Simulation summary

Sc$_2$SnSe (space group R$\bar{3}$m) / r2SCAN-L / electronic DOS in a window of about ±0.4 eV centered on the Fermi energy: 0.674 states/eV per atom
NbMoS$_4$, $\mathrm{Al_{Mo}}$ center in a sheet, with 16.7% aluminum and +4% equibiaxial strain in the sheet plane / rev-vdW-DF2 / electronic DOS in a window of about ±0.4 eV centered on the Fermi energy: 0.457 states/eV per atom
Y6ZnSe5 (space group C2/m) / r2SCAN+SOC / electronic DOS in a window of about ±0.4 eV centered on the Fermi energy: 0.341 states/eV per atom
AlB2-type chromium diboride (space group P6/mmm), $\mathrm{P_{B}}$ center, 25% P doping / HISS / electronic DOS in a window of about ±0.4 eV centered on the Fermi energy: 0.126 states/eV per atom / DOS spin polarization near E$_F$: -27.87 % / total magnetization of the cell: 6.008 μB / highest spin magnetic moment among all atomic sites: 3.239 μB
UCu$_5$ (space group F$\bar{4}$3m) / PBEsol+SOC / electronic DOS in a window of about ±0.4 eV centered on the Fermi energy: 1.285 states/eV per atom
TaMn4Cd (space group F-43m) / vdW-DF-cx / electronic DOS in a window of about ±0.4 eV centered on the Fermi energy: 1.217 states/eV per atom / DOS spin polarization near E$_F$: 30.88 % / highest spin magnetic moment among all atomic sites: 0.587 μB
L12 TiPd$_3$ / HSEsol / electronic DOS in a window of about ±0.4 eV centered on the Fermi energy: 0.471 states/eV per atom
Cu2ZnGeS2Te2 (space group Fmm2, no. 42), In replacing Ge, 1 in 4 / DFT-PBEsol / electronic DOS in a window of about ±0.4 eV centered on the Fermi energy: 0.198 states/eV per atom
NiB4 (space group R-3m), N substituting for B (7-fold site), 1 in 52 / AM05 / electronic DOS in a window of about ±0.4 eV centered on the Fermi energy: 0.177 states/eV per atom
Cu$_2$InFeSe$_4$ (space group I$\bar{4}$2m), $\mathrm{Cd_{Cu}}$ center, 1-in-8 replacement / DFT-PBEsol / electronic DOS in a window of about ±0.4 eV centered on the Fermi energy: 0.483 states/eV per atom / DOS spin polarization near E$_F$: -27.06 % / total magnetization of the cell: 16.27 μB / highest spin magnetic moment among all atomic sites: 3.155 μB
Hf$_3$TaS$_7$Se (space group P3m1) / DFT (LDA) / electronic DOS in a window of about ±0.4 eV centered on the Fermi energy: 0.241 states/eV per atom
Mo$_2$Ru$_3$Co$_2$ (space group P3m1), $\mathrm{W_{Mo}}$ center (site 2 of 4), 25% W doping / DFT-HSE06 / electronic DOS in a window of about ±0.4 eV centered on the Fermi energy: 0.575 states/eV per atom / DOS spin polarization near E$_F$: -4.60 % / total magnetization of the cell: 9.053 μB / highest spin magnetic moment among all atomic sites: 2.292 μB
Ta5WC6 (space group C2/m) / DFT-HSE06 / electronic DOS in a window of about ±0.4 eV centered on the Fermi energy: 0.285 states/eV per atom
Ag$_5$Al (space group Cmmm), $\mathrm{V_{Ag}}$[0] center (site 1 of 3), 36-site supercell / DFT-PBEsol (remark: doubtful) / electronic DOS in a window of about ±0.4 eV centered on the Fermi energy: 0.307 states/eV per atom
HfTi$_3$C$_2$ (space group P$\bar{3}$m1), $\mathrm{Ti_{Hf}}$[0] center, 36-site supercell / DFT-HSE06 / electronic DOS in a window of about ±0.4 eV centered on the Fermi energy: 0.539 states/eV per atom
Ru3Co3CuNi (space group Pmm2) / DFT-PBEsol / electronic DOS in a window of about ±0.4 eV centered on the Fermi energy: 1.281 states/eV per atom / DOS spin polarization near E$_F$: -13.14 % / highest spin magnetic moment among all atomic sites: 1.473 μB / alloy formation enthalpy from the Pmm2 parent compounds Ru$_3$Co$_3$Cu$_2$ and Ru$_3$Co$_3$Ni$_2$: 4.034 meV per atom
MnAu$_{14}$Ge (space group Amm2) / DFT-r2SCAN / electronic DOS in a window of about ±0.4 eV centered on the Fermi energy: 0.338 states/eV per atom / DOS spin polarization near E$_F$: -3.78 % / highest spin magnetic moment among all atomic sites: 4.371 μB
TaNbWSi$_6$ (space group Fmm2) / r2SCAN+SOC / electronic DOS in a window of about ±0.4 eV centered on the Fermi energy: 0.238 states/eV per atom
V$_4$PdS$_8$ (space group I$\bar{4}$m2), $\mathrm{Vac_{S}}$[0] center (3-fold site), 26-site supercell / DFT-HSE06 (remark: doubtful: the cell, or its vacuum, may be too small for this result) / electronic DOS in a window of about ±0.4 eV centered on the Fermi energy: 0.417 states/eV per atom
VPt$_6$Pd (space group P4/mmm) / rev-vdW-DF2 / electronic DOS in a window of about ±0.4 eV centered on the Fermi energy: 1.087 states/eV per atom
BaRhAl$_6$ (space group P4/mmm), $\mathrm{V_{Ba}}$[0] center, 32-site supercell / DFT-HSE06 / electronic DOS in a window of about ±0.4 eV centered on the Fermi energy: 0.346 states/eV per atom
Pt$_4$Ni$_4$Ge$_5$Si$_3$ (space group Cm), $\mathrm{V_{Ge}}$[0] center (site 3 of 4), 32-site supercell / DFT-HSE06 / electronic DOS in a window of about ±0.4 eV centered on the Fermi energy: 0.234 states/eV per atom
Mn2Ga3 (space group P4/m) / DFT-HSE06 / electronic DOS in a window of about ±0.4 eV centered on the Fermi energy: 0.375 states/eV per atom / DOS spin polarization near E$_F$: -24.45 % / highest spin magnetic moment among all atomic sites: 3.875 μB
Sr$_2$CuFeO$_3$S (space group P4/nmm) / TM / electronic DOS in a window of about ±0.4 eV centered on the Fermi energy: 0.276 states/eV per atom / DOS spin polarization near E$_F$: -62.30 % / highest spin magnetic moment among all atomic sites: 3.571 μB; vs experiment: ordered moment 3.42 μB (for Fe, 1.5 K, neutron powder diffraction)
TaNb$_5$As$_2$P$_4$ (space group Cm), $\mathrm{V_{As}}$[0] center (site 1 of 2), 36-site supercell / r2SCAN+D3(BJ) / electronic DOS in a window of about ±0.4 eV centered on the Fermi energy: 0.320 states/eV per atom
Ba2CuZn3Sn4 (space group P-4m2), neutral Zn vacancy (5-fold site), 30-atom cell / DFT-PBEsol (remark: doubtful) / electronic DOS in a window of about ±0.4 eV centered on the Fermi energy: 0.360 states/eV per atom
Ta$_6$Mo$_5$Co (space group Immm) / DFT-r2SCAN / electronic DOS in a window of about ±0.4 eV centered on the Fermi energy: 0.590 states/eV per atom
SnGe$_8$C (space group Cm), $\mathrm{In_{Ge}}$ center (site 4 of 8), 1-in-24 replacement / DFT-r2SCAN / electronic DOS in a window of about ±0.4 eV centered on the Fermi energy: 0.130 states/eV per atom
Fr$_2$CuF$_6$ (space group Fm$\bar{3}$m) / DFT-r2SCAN / electronic DOS in a window of about ±0.4 eV centered on the Fermi energy: 0.312 states/eV per atom / DOS spin polarization near E$_F$: 99.75 % / highest spin magnetic moment among all atomic sites: 0.623 μB
Cr3Si-type Nb$_3$Rh, $\mathrm{Ti_{Nb}}$ center, 1-in-24 replacement / r2SCAN+SOC / electronic DOS in a window of about ±0.4 eV centered on the Fermi energy: 0.785 states/eV per atom
Pt5Cu3 (space group P1) / rev-vdW-DF2 / electronic DOS in a window of about ±0.4 eV centered on the Fermi energy: 0.878 states/eV per atom
TiFe$_4$Au (space group F$\bar{4}$3m), $\mathrm{W_{Ti}}$ center, 1-in-4 replacement / MS-B86bl (remark: doubtful) / electronic DOS in a window of about ±0.4 eV centered on the Fermi energy: 0.825 states/eV per atom / DOS spin polarization near E$_F$: -35.91 % / total magnetization of the cell: 32.37 μB / highest spin magnetic moment among all atomic sites: 2.417 μB